formula	experimental value	method	formation energy from the elements [eV atom⁻¹]
A-type praseodymium(III) oxide	formation enthalpy -1810 kJ/mol (powder, 298 K, solution calorimetry)	revPBE	-3.08